DFT results

[optB88-vdW] PtPd₂Cd (space group Cmmm, No. 65): electronic density of states near the Fermi level (within about 0.4 eV) = 0.825 states/eV per atom
[r2SCAN meta-GGA] ZnIn₄N₄S (space group R3m, No. 160), -2% biaxial strain in the (0001) plane: volume = 15.9 Å^3/atom
[HSE06 hybrid DFT] Li₂CdCl₂Br₂ (space group Cmmm, No. 65) (remark: without LO-TO splitting): top zone-centre optical mode = 292 1/cm
[r²SCAN+D4] Sr₅AsP₇ (space group Cm, No. 8): average ε∞ = 7.997, mean long-wavelength refractive index = 2.828
[r2SCAN meta-GGA] Hf₈Rh₂AgAu (space group I4/mmm, No. 139), -2% biaxial strain in the (110) plane: electronic density of states near the Fermi level (within about 0.4 eV) = 0.557 states/eV per atom, strain energy Es = 10.96 meV/atom, mean in-plane stress (negative in compression) = -4.455 GPa
[optB88-vdW] WC-type niobium nitride (space group P6̄m2, No. 187): volume = 11.1 Å^3/atom; vs measured: volume = 10.44 Å³/atom (diffraction)
[r²SCAN+rVV10] CaHfPt₂ (space group P4/mmm, No. 123): volume = 19.7 Å^3/atom
[DFT (PBEsol)] BeZn₃Te₄ (space group R3m, No. 160), +6.75% shear strain between [1-100] and [0001]: strain energy Es = 9.265 meV/atom, shear stress = 1.687 GPa
[HSEsol] RaAl₂Br₆ (space group R3, No. 146), on the lattice of RaGa2Br6: calculated VBM–CBM gap = 4.23 eV
[PBEsol+D3(BJ)] chalcopyrite silver aluminium selenide, at 2 GPa: volume = 22.7 Å^3/atom; vs measured: AgAlSe2 (I-42d) at ambient pressure: volume = 23.83 Å³/atom (diffraction)
[MACE-MPA-0 (machine-learned potential)] SrHgC₂O₆ (space group R3̄, No. 148): lowest ω_opt(Γ) (< 0 if imaginary) = 44.14 1/cm
[HSE06 hybrid DFT] β-cristobalite-type germania (space group I4̄2d, No. 122), +2.4% uniaxial strain along [001], other dimensions held: calculated minimum direct band gap = 5.919 eV, strain energy Es = 1.364 meV/atom, stress along the uniaxial loading direction (positive for tension) = 1.455 GPa; vs measured: unstrained GeO2 (rutile, P42/mnm): band gap = 4.68 eV (10 K, optical absorption)
[DFT (PBEsol)] Y5SbAs4 (space group Immm): calculated VBM–CBM gap = 0.00 eV
[r2SCAN meta-GGA] Na₂HgBr₃Cl (space group Cm, No. 8): formation energy = -1.36 eV/atom
[DFT (PBEsol)] NiCoS₂ (space group R3̄m, No. 166): longitudinal acoustic velocity (polycrystalline average) = 5.673 km/s, isotropic aggregate VS = 2.629 km/s, Debye temperature ΘD from the average sound velocity = 360.5 K
[DFT (PBEsol)] ordered AgGa₀.₅Al₀.₅O₂ (space group Pnnm, No. 58) (remark: doubtful: two programs disagree under PBEsol): hole eff. mass (directional harmonic avg.) = 2.365 m₀
[HSE06 hybrid DFT] GaSb₃STe₅ (space group R3m, No. 160): calculated VBM–CBM gap = 0.00 eV
[r²SCAN+rVV10] ordered Sc₀.₂₅In₀.₅Al₀.₂₅N (space group Amm2, No. 38): calculated VBM–CBM gap = 1.62 eV
[DFT (PBEsol)] Ga3B2P5 (space group R3m) (remark: without LO-TO splitting): top zone-centre optical mode = 750 1/cm
[HSE06 hybrid DFT] ordered Ge₀.₂₅Si₀.₇₅ (space group P2/m, No. 10), -1% biaxial strain in the (010) plane: calculated VBM–CBM gap = 0.70 eV
[DFT-LDA] Y2C (space group Cmcm) (remark: doubtful: it includes the strain energy of another functional's geometry): energy per atom referenced to the R3̄m structure = 87.17 meV/atom
[r²SCAN+SOC] In4NP3 (space group R3m), +3% biaxial strain in the (0001) plane (remark: doubtful: the average over energy may be far from the value at the Fermi level itself, and can even change the other way): electronic density of states near the Fermi level (within about 0.2 eV) = 0.040 states/eV per atom
[HSE06 hybrid DFT] ScGa2AlN4 (space group Cmmm), +2% biaxial strain in the (010) plane: calculated minimum direct band gap = 1.657 eV, strain energy Es = 8.260 meV/atom, mean in-plane stress (negative in compression) = 6.662 GPa
[optB86b-vdW] Ni₂CuIn (space group P4/mmm, No. 123): electronic density of states near the Fermi level (within about 0.4 eV) = 0.501 states/eV per atom
[HSE06 hybrid DFT] Sc₂SnGeO₇ (space group Cm, No. 8): calculated VBM–CBM gap = 5.39 eV
[HSE06+D3(BJ)] 1T-vanadium diselenide (space group P3̄m1, No. 164), +1.5% shear strain between [1-100] and [11-20] (remark: doubtful: the cell isn't fully relaxed): electronic density of states near the Fermi level (within about 0.2 eV) = 0.173 states/eV per atom, spin polarization near the Fermi level = 40.60 %, maximum site-projected spin moment = 1.423 Bohr magnetons, strain energy Es = -23.64 meV/atom, shear stress = -2.661 GPa
[DFT-LDA] B₅P₃Sb₂ (space group R3m, No. 160), +1% biaxial strain in the (0001) plane: calculated VBM–CBM gap = 0.23 eV
[HSE06 hybrid DFT] MgGeSe3 (space group R-3): calculated VBM–CBM gap = 0.57 eV
[HSE06 hybrid DFT] tetragonal PTO, +1.2% shear strain between [100] and [001]: calculated VBM–CBM gap = 2.98 eV
[r2SCAN meta-GGA] Zn₃Cd₂In₂S₈ (space group F222, No. 22), -3.6% biaxial strain in the (001) plane: lowest ω_opt(Γ) (< 0 if imaginary) = 35.43 1/cm
[r2SCAN meta-GGA] Ta₂Co₃Ru₃ (space group Fmmm, No. 69): mean nearest-neighbour (NN) distance of ruthenium for a coordination number of 12 = 2.652 angstrom
[PET-OMat-S (machine-learned potential)] Y₂PtGe (space group Amm2, No. 38): volume = 22.8 Å^3/atom